Calculated properties

| Crystal | Symmetry | experiment | Theory | Remark | Result |
|---|---|---|---|---|---|
| Sn3(PO4)F3 | R3 | - | r2SCAN+rVV10 | - | ρ_calc 4.63 g/cc; signed distance to the hull of all other phases (positive above) -9 meV per atom; energy of cohesion 4.75 eV atom⁻¹ |
| tetragonal AcLiO₄Pb | P4/nmm | - | r2SCAN meta-GGA | - | cell volume per atom 15.1 Å3/atom |
| AuInS2 | I-42d | - | r2SCAN+rVV10 | - | ρ_calc 6.55 g/cc; signed distance to the hull of all other phases (positive above) 145 meV per atom; energy of cohesion 3.52 eV atom⁻¹ |
| Mn3Br8 | C2/m | - | r2SCAN+rVV10 | - | ρ_calc 4.49 g/cc; signed distance to the hull of all other phases (positive above) 21 meV per atom; energy of cohesion 3.02 eV atom⁻¹; D(EF) 0.36 per eV per atom |
| hexagonal OsScSi | P-62m | - | r2SCAN meta-GGA | - | enthalpy of formation -0.88 eV atom⁻¹ |
| triclinic CaCl₆CrK₂ | P-1 | - | r2SCAN+rVV10 | - | theoretical band gap 1.39 eV |
| monoclinic CuBr₂ (cupric bromide) | P2₁/c | CuBr2 (phase not stated): density = 4.71 g/cm³ (monoclinic crystals) | r2SCAN+D4 | - | ρ_calc 5.06 g/cc; signed distance to the hull of all other phases (positive above) 33 meV per atom |
| orthorhombic BiSeCl (bismuth selenochloride) | Pnma | - | HSE06 hybrid DFT | - | theoretical band gap 2.37 eV |
| Ca12Mg7 | Im-3 | - | r2SCAN meta-GGA | - | total magnetic moment per atom 0.00 μB/atom |
| triclinic GaH₆O₆V | P1 | - | r2SCAN+U+rVV10 | the magnetic order is undecided | total magnetic moment per atom 0.14 μB/atom |
| triclinic FeI₆Nb | P1 | - | r2SCAN+U+rVV10 | the magnetic order is undecided | largest local moment 3.59 μB; saturation magnetization 0.00 T; energy change from FM to the most stable non-FM ordering -6 meV per magnetic atom |
| tetragonal Co₂O₁₂Si₅ | I-4 | - | r2SCAN+U | - | total magnetic moment per atom 0.00 μB/atom |
| SrBi2O6 | P-31m | volume = 15.77 Å³/atom (diffraction) | r2SCAN+U | - | cell volume per atom 16.0 Å3/atom |
| tetragonal B₂Mo₅P | I4/mcm | - | r2SCAN meta-GGA | - | total magnetic moment per atom 0.00 μB/atom |
| orthorhombic La₂O₂S₃Sn | Pnma | - | HSE06 hybrid DFT | - | theoretical direct gap Eg^dir 2.84 eV; theoretical energy gap including spin-orbit interaction 2.79 eV |
| rhombohedral B₂LaO₆Sc | R-3 | - | r2SCAN meta-GGA | - | enthalpy of formation -3.30 eV atom⁻¹ |